DFT results

cubic NaMgF₃
functional: PET-MAD-S 1.6 (machine-learned potential)
bulk modulus B: 80 GPa
measured: NaMgF3 (orthorhombic perovskite, Pnma): bulk modulus = 75.7 GPa (298 K, adiabatic, isotropic average)

ordered Cr₃Ga₀.₅Al₀.₅ [Pm3̄]
functional: MACE-MPA-0 (machine-learned potential)
bulk modulus B: 182 GPa

Ba2 Mg1 O6 Te1 [Fm3̄m]
functional: SevenNet-l3i5 (machine-learned potential)
bulk modulus B: 106 GPa

CsCl-type LaHg
functional: revPBE+D3(BJ)
bulk modulus B: 54 GPa

Al1 Cu1 O2 [P3m1]
functional: SevenNet-0 (machine-learned potential)
bulk modulus B: 117 GPa
measured: Al1 Cu1 O2 (R-3m): bulk modulus = 200 GPa (high-pressure X-ray diffraction)

Cd1 Cu3 O8 Si1 Sn1 [R3m]
functional: GGA-PBEsol
bulk modulus B: 142 GPa

Al1 Ge1 Zr4 [P6̄m2]
functional: PET-OMAD-S (machine-learned potential)
bulk modulus B: 107 GPa

HfNbVIrO8 [Pmmm]
functional: PET-OMat-S (machine-learned potential)
bulk modulus B: 213 GPa

Pd2 Si1 [Fm3̄m]
functional: SevenNet-0 (machine-learned potential)
bulk modulus B: 164 GPa

Sn5C3 [P-43m]
functional: BLYP
bulk modulus B: 59 GPa

ordered InSb₀.₇₅P₀.₂₅ [P4̄3m]
functional: GGA-PBEsol
bulk modulus B: 47 GPa

As1 I1 Na1 P1 [P4mm]
functional: GGA-PBEsol
bulk modulus B: 16 GPa

Al2NP [Pmn21]
functional: GGA-PBEsol
bulk modulus B: 119 GPa

α-MgCl2 [R-3m]
functional: PBE+D3(BJ)
bulk modulus B: 22 GPa

Nb1 O8 W2 [Cmmm]
functional: CHGNet 0.3.0 (machine-learned potential)
bulk modulus B: 241 GPa

ZnZrBr6 [R-3]
functional: PET-OMat-S (machine-learned potential)
bulk modulus B: 20 GPa

Ga4 S1 Se2 Te1 [P3m1]
functional: MACE-MPA-0+D3(BJ) (machine-learned potential)
bulk modulus B: 33 GPa

Hf1 O8 Ta2 Ti1 [Cmm2]
functional: PET-OMat-S (machine-learned potential)
bulk modulus B: 207 GPa

Ba2 Fe1 Nb1 O6 [Amm2]
functional: SevenNet-0 (machine-learned potential)
bulk modulus B: 120 GPa

La1 O8 Ta2 Y1 [C2]
functional: SevenNet-0 (machine-learned potential)
bulk modulus B: 133 GPa

In1 N2 Ti1 [C2/m]
functional: MACE-MPA-0 (machine-learned potential)
bulk modulus B: 187 GPa

Hf2 K1 La1 O6 [Pmm2]
functional: SevenNet-0 (machine-learned potential)
bulk modulus B: 144 GPa

Co3NiFe8 [Pm-3m]
functional: PET-OMat-S (machine-learned potential)
bulk modulus B: 132 GPa

TaVC2 [P4/mmm]
functional: GGA-PBEsol
bulk modulus B: 329 GPa